With DFT (PBE), we obtain for ordered In0.5Ga0.5BN2 (P-42m) a V/N of 9 A^3/atom. With PET-OMAD-S (machine-learned potential), we obtain for Ag9InGeBi (P3m1) a formation enthalpy of 0.0 eV atom⁻¹. With PBE+D3(BJ), we obtain for cadmium(II) sulfide (CdS) (P-6m2) a formation enthalpy of -0.4 eV atom⁻¹. When CdS (ZnS type) is measured, the formation enthalpy is -162 kJ/mol. Calculations on the gallium aluminum nitride Ga2AlN3 (P3m1) with CHGNet 0.3.0 (machine-learned potential) yield a V/N of 11 A^3/atom. With DFT (PBEsol), we obtain for Zr3Mo4CrN8 (P3m1) (-1.6% uniaxial strain along [0001]) (remark: doubtful) a cell parameter a of 2.925 Å, a lattice constant c of 22.29 Å, a ρ_calc of 8.263 g cm⁻³, a mean nearest-neighbour (NN) spacing of 2.165 Å, a shortest Mo nearest-neighbour distance of 2.156 Å and a longest Mo–X distance (X = first-shell neighbor) of 2.184 Å. With DFT (PBEsol), we obtain for the titanium vanadium oxide TiVO4 (I-4m2) (ε_biax = +1.2% in the (110) plane) a strain along the (110) plane normal of -1.254 %. Calculations on InAlN2 (I-42d) with DFT (PBE) yield a V/N of 13 A^3/atom. Calculations on the cesium sodium nickel oxide Cs2Na4Ni2O5 (P42/mnm) with r2SCAN meta-GGA yield a magnetic moment of 0.0 μ_B/atom. With DFT (PBEsol), we obtain for the barium manganese iron oxide Ba2MnFeO6 (P4/mmm) a formation enthalpy of -2.1 eV atom⁻¹. Calculations on ZrPtPd2Ge2 (P2/m) with r2SCAN meta-GGA (remark: doubtful: it includes the strain energy of another functional's geometry) yield a formation enthalpy of -0.5 eV atom⁻¹. With DFT (PBE), we obtain for TiSi (Cmmm) (remark: without LO-TO splitting) a top zone-centre optical mode of 353 cm^-1. With PET-OMAD-S (machine-learned potential), we obtain for Ga3NPAs (P3m1) (ε_biax = +1.2% in the (11-20) plane) an elastic strain energy of 2.661 meV/atom and an average in-plane stress (tensile positive) of 1.937 GPa. With DFT (PBE), we obtain for zincblende aluminium phosphide a theoretical band gap of 1.6 eV. When AlP (F-43m) is measured, the band gap is 2.4 eV (300 K). Calculations on Bh CoPt (P-6m2) with EAM (force field) yield a V/N of 13 A^3/atom. In the lab, CoPt (P4/mmm) shows a volume of 13.34 Å³/atom (diffraction). With WC, we obtain for HfZr3CN3 (P3m1) an electronic density of states near the Fermi level (within about 0.2 eV) of 0.271 states/eV per atom. Calculations on Rb3Na2Br5 (I4/mmm) (at 2 GPa) with DFT (PBE) yield an electron band mass of 0.37 mₑ. With WC, we obtain for L12 PtNi3 (Pm-3m) (on the lattice of MnNi3) a magnetic moment of 0.5 μ_B/atom. In the lab, unstrained PtNi3 (Cu3Au type (L1_2), ordered, Pm-3m) shows a saturation moment per atom of 0.38 μB (annealed, ordered; extrapolated to 0 K). With LDA+U, we obtain for FeSbO4 (F222) (+1.6% biaxial strain in the (100) plane) a magnetic moment of 0.0 μ_B/atom. Calculations on FeSi-type ruthenium monosilicide with DFT (PBE) yield a V/N of 13 A^3/atom. Calculations on the scandium indium aluminum nitride ScInAlN3 (P21) with DFT-LDA yield a ΔE relative to the Cc configuration of 0.171 meV/atom. With DFT (PBEsol), we obtain for ordered In0.5Sc0.5N (P3m1) (external pressure of 12 GPa) a min. optical phonon freq. at Γ (imag. as negative) of 167.2 cm^-1. Calculations on ordered Hf0.25Zr0.75Se2 (P1) with DFT (PBEsol) yield a V/N of 23 A^3/atom. Calculations on NbWS3Se (P3m1) with rev-vdW-DF2 yield a cell parameter a of 3.280 Å, a lattice constant c of 12.37 Å, a ρ_calc of 6.513 g cm⁻³ and a mean nearest-neighbour (NN) spacing of 2.467 Å. With TPSS, we obtain for delafossite AgTaN2 a theoretical smallest valence-to-conduction band gap at the same k-point of 1.223 eV. Calculations on RbNi3Al8O17 (R3m) with PBE+U yield a highest spin moment of any atom of 1.450 μ_B. Calculations on ordered Sc0.875Ga0.125N (R-3m) with PET-OMat-S (machine-learned potential) yield a V/N of 11 A^3/atom. With PET-OMat-S (machine-learned potential), we obtain for ordered Mg0.5Cd0.5S (P3m1) (+0.5% strain applied along the [1-100] axis) a V/N of 25 A^3/atom. Calculations on the titanium tungsten silicide TiWSi4 (F222) (ε_biax = -0.8% in the (001) plane) with DFT (PBE) yield an electronic density of states near the Fermi level (within about 0.2 eV) of 0.319 states/eV per atom, an elastic strain energy of 1.679 meV/atom and an average in-plane stress (tensile positive) of -2.408 GPa. With r2SCAN meta-GGA, we obtain for ε-iron monosilicide (P213) (remark: without LO-TO splitting) a top zone-centre optical mode of 489 cm^-1. Experimentally, it has a highest zone-centre phonon of 436 cm⁻¹ (cubic B20, Raman scattering). Calculations on molybdenum sulfoselenide (MoSeS) (P-3m1) (-1.5% [11-20] uniaxial strain, lateral dimensions fixed) with r2SCAN+D3(BJ) yield a mean nearest-neighbour (NN) spacing of 2.455 Å, a shortest Se nearest-neighbour distance of 2.505 Å and a longest Se–X distance (X = first-shell neighbor) of 2.514 Å. With Stillinger-Weber (force field), we obtain for the cadmium mercury zinc telluride CdHgZnTe3 (P3m1) a V/N of 32 A^3/atom. With LAK, we obtain for In5AlAs6 (Cm) a m_h* (harmonic average over directions) of 0.138 mₑ.